DFT results

HSE06 gives monoclinic CaGa₂O₄ a calculated Eg (direct) of 4.87 eV, a density of 4.32 g/cm^3 and an energy relative to competing phases of 3 meV atom⁻¹. HSE06 predicts that MgCd₂ZnO₄ (#74) has a calculated Eg (direct) of 1.92 eV. PBE0 predicts that BaS (Pm-3m) has a calculated Eg (direct) of 3.22 eV, a calculated SOC-corrected band gap of 3.13 eV, a density of 5.04 g/cm^3 and an energy relative to competing phases of 207 meV atom⁻¹. Experiment gives BaS (NaCl structure, Fm-3m) a smallest direct gap of 3.94 eV (2 K, at X). Experiment gives BaS (cubic, Fm-3m) a density of 4.25 g/cm³ (298 K). Experiment gives BaS (rock salt, Fm-3m) a band gap of 3.78 eV (indirect). HSE06 gives Pb₄Hf₃TeO₁₃ (#160) a calculated Eg (direct) of 3.22 eV. HSE06 predicts that Ag₂ZnSnTeS₃ (#8) has a calculated Eg (direct) of 0.93 eV and a density of 5.13 g/cm^3. HSE06 gives ordered Hf₀.₇₅Zr₀.₂₅O₂ (#3) a calculated Eg (direct) of 6.25 eV and a calculated SOC-corrected band gap of 6.22 eV. HSE06 predicts that OsSi₂ (#64) has a calculated Eg (direct) of 1.56 eV and a calculated SOC-corrected band gap of 1.40 eV. Measurements on it find a band gap of 1.4 eV (orthorhombic). HSE06+D3 predicts that KSiH₃ (#62) has a calculated Eg (direct) of 3.00 eV, a density of 1.58 g/cm^3 and an energy relative to competing phases of 58 meV atom⁻¹. HSE06 predicts that chalcopyrite BeGeP₂ has a calculated Eg (direct) of 1.92 eV. HSE06 predicts that half-Heusler TiPtGe has a calculated Eg (direct) of 2.55 eV and a calculated SOC-corrected band gap of 1.52 eV. r²SCAN0 predicts that Ba₃La₄O₉ (#146) has a calculated Eg (direct) of 5.30 eV, a density of 5.89 g/cm^3 and an energy relative to competing phases of 57 meV atom⁻¹. HSE06 predicts that Ba₂ZnS₃ (#62) has a calculated Eg (direct) of 2.91 eV. Experiment gives it a band gap of 3.18 eV (powder, optical absorption spectrum). HSE06 predicts that InGeTe₃ (#162) has a calculated Eg (direct) of 1.28 eV and a calculated SOC-corrected band gap of 0.88 eV. r²SCAN+U gives Zn₂V₄O₉ (#2) a calculated Eg (direct) of 0.19 eV. HSE06 gives Ga2Te3 (Cc) a calculated Eg (direct) of 1.51 eV. HSE06 gives GaN a calculated Eg (direct) of 3.21 eV, a calculated SOC-corrected band gap of 3.20 eV, a density of 6.11 g/cm^3 and an energy relative to competing phases of -554 meV atom⁻¹. In the lab, it shows a band gap of 3.5 eV (hexagonal, 0 K), a band gap of 3.44 eV (hexagonal, 298 K) and a density of 6.1 g/cm³ (hexagonal, 293 K). HSE06 predicts that ZnInGaO₄ (#160) has a calculated Eg (direct) of 3.01 eV. In the lab, ZnInGaO4 (R-3m) shows a band gap of 3.5 eV (single crystal). r²SCANh predicts that Tl₃NbO₄ (#173) has a calculated Eg (direct) of 4.09 eV, a calculated SOC-corrected band gap of 3.57 eV, a density of 6.47 g/cm^3 and an energy relative to competing phases of 24 meV atom⁻¹. HSE06 gives Ca₁₂Be₁₇O₂₉ (#216) a calculated Eg (direct) of 5.05 eV. r2SCAN gives Ca₄ZnO₅ (#166) a calculated Eg (direct) of 3.96 eV. HSE06+D3 predicts that CrO₃ (#40) has a calculated Eg (direct) of 3.78 eV, a density of 2.92 g/cm^3 and an energy relative to competing phases of 219 meV atom⁻¹. As measured, it has an optical gap of 2.0 eV and a density of 2.81 g/cm³ (orthorhombic). HSE06 predicts that Mg₂GeSiN₄ (#7) has a calculated Eg (direct) of 5.07 eV. HSE06 gives SrZn2N2 (P-3m1) a calculated Eg (direct) of 1.66 eV. Experiment gives it a band gap of 1.6 eV (powder). HSE06 predicts that gamma-TeO₂ (#19) has a calculated Eg (direct) of 4.58 eV, a calculated SOC-corrected band gap of 4.12 eV, a density of 5.37 g/cm^3 and an energy relative to competing phases of 11 meV atom⁻¹. When TeO2 (alpha-TeO2 (paratellurite), P41212) is measured, the smallest direct gap is 3.79 eV (powder, diffuse reflectance spectroscopy). When TeO2 (paratellurite, P41212) is measured, the density is 5.9 g/cm³ (single crystal, 293 K). When TeO2 (α, P41212) is measured, the optical gap is 3.75 eV.